{"compound": "hexagonal tungsten disilicide", "system": "-4.5% biaxial strain in the (0001) plane", "method": "DFT-PBEsol", "theoretical minimum direct band gap [eV]": 0.651}
{"compound": "β-tridymite silica", "space_group": "P63/mmc", "method": "AM05", "theoretical minimum direct band gap [eV]": 5.646, "experiment": "SiO2 (P42/mnm): optical gap 8.75 eV (single crystal, 290 K, optical absorption threshold)"}
{"compound": "InTe (indium monotelluride)", "space_group": "R3m", "method": "PBE+D3(BJ)", "theoretical minimum direct band gap [eV]": 0.205, "experiment": "InTe (tetragonal TlSe-type, I4/mcm): band gap 0.4 eV (77 K, scanning tunnelling spectroscopy)"}
{"compound": "Sn2S3Se", "space_group": "P3m1", "method": "HSEsol", "theoretical minimum direct band gap [eV]": 1.970}